DFT results

Within DFT-PBEsol, In₃AlAs₄ (R3m) is found to have a volume of 26.8 Å³ per atom.
HfZrN (Cmmm) (biaxial ε∥ = -2.4%, (100) plane) was studied in DFT-PBE (remark: doubtful), where its energy relative to the unstrained cell equals 24.84 meV/atom.
Within DFT-PBEsol, Ta₃W₂Ru₅ (P2/m) (biaxial ε∥ = +1%, (001) plane) is found to have a density of states within about 0.2 eV of the Fermi level of 0.607 states/eV per atom.
In experiments on Mo2Se3Te (alloy, P63/mmc), the optical gap is 1.42 eV (1 layer, photoluminescence peak). Within PBE+D3(BJ), Mo₂Se₃Te (P3m1) (biaxial ε∥ = -1.5%, (0001) plane) is found to have a calculated band gap of 0.62 eV.
Within DFT-PBE, a 2D slab of Pt₃TeSSe₄ is found to have a calculated smallest direct gap of 1.099 eV.
LuScO₃ (I4/mcm) was studied in DFT-PBE, where its volume equals 12.4 Å³ per atom.
Sr₃Pt₂S₇ (C2/m) (under 1 GPa pressure) was studied in DFT-PBEsol, where its volume equals 21.2 Å³ per atom.
B2 AlIr was studied in MACE-MPA-0 (machine-learned potential), where its volume equals 13.6 Å³ per atom.
Within r2SCAN+rVV10, HfTe₂ (P6₃mc) is found to have a density of states within about 0.2 eV of the Fermi level of 0.147 states/eV per atom, a shear modulus (Hill average) of 17.06 GPa, a Young's modulus (Hill average) of 42.07 GPa, an elastic constant C11 of 79.45 GPa, an elastic constant C12 of 15.85 GPa and an elastic constant C13 of 8.85 GPa.
Within MS2, Ga₃Ge₂ (P4/mbm) is found to have a calculated band gap of 0.00 eV.
PdAu3 (I4/mmm) (-0.75% uniaxial strain along [001]) was studied in DFT-PBEsol, where its density of states within about 0.2 eV of the Fermi level equals 0.325 states/eV per atom, its mean Fermi velocity equals 9.218 10⁵ m/s, its energy relative to the unstrained cell equals 0.152 meV/atom and its uniaxial stress, positive in tension equals -0.317 GPa.
Experimentally, NbC (Fm-3m) has a volume of 11.16 Å³/atom (diffraction). Within optB88-vdW, NbC (R3m) is found to have a volume of 13.2 Å³ per atom.
Within WC, CoNiTe₂ (P3̄m1) (+1% axial strain in the [0001] direction) is found to have a calculated band gap of 0.00 eV.
LaLuO₃ (P3m1) (biaxial ε∥ = +0.5%, (0001) plane) was studied in MACE-MPA-0 (machine-learned potential), where its volume equals 14.6 Å³ per atom.
SnGe2SiO8 (Imm2) (at 4 GPa) was studied in PET-OMat-S (machine-learned potential), where its volume equals 9.8 Å³ per atom.
ScIn₃O₆ (R3) was studied in WC, where its calculated smallest direct gap equals 2.073 eV.